First-principles data

NaLiZnSe2 [C2/m], (010) surface, 4.0 Å thick layer
functional: AM05
calculated bandgap: 2.76 eV

TiNb2Ru4Al [R-3m], neutral antisite Ru on the Al sublattice, 32 atoms/cell
functional: HISS
density of states within about 0.4 eV of the Fermi energy: 0.204 states/eV per atom

MoGaO3 [C2/c], (010) surface, 9.1 Å thick layer
functional: r2SCAN+rVV10
remark: not the ground state; doubtful: it includes the strain energy of another functional's geometry
surface formation energy: 1.40 J/m2

Ca2MnBr6, neutral Ca vacancy in a sheet, 27 atoms/cell
functional: MS1
valence band maximum below the vacuum level: 6.87 eV

titanium diselenide (TiSe2), substitutional P on the Se site in a sheet, substituted fraction x = 1/24
functional: DFT (r2SCAN)
energy of substitution: 1.70 eV

CdHgO2 [C2/m]
functional: MACE-MPA-0 (machine-learned potential)
V/N: 17.3 Å^3/atom
experimental value: volume 15.04 Å³/atom (diffraction)

Au3Ag2In [P-6m2], (11-20) surface, 7.4 Å thick layer
functional: DFT (PBEsol)
E_vac − EF: 4.56 eV

Nb8Ir [Fmmm], (001) surface, 13.7 Å film
functional: hybrid DFT (HSE06)
density of states within about 0.2 eV of the Fermi energy: 0.739 states/eV per atom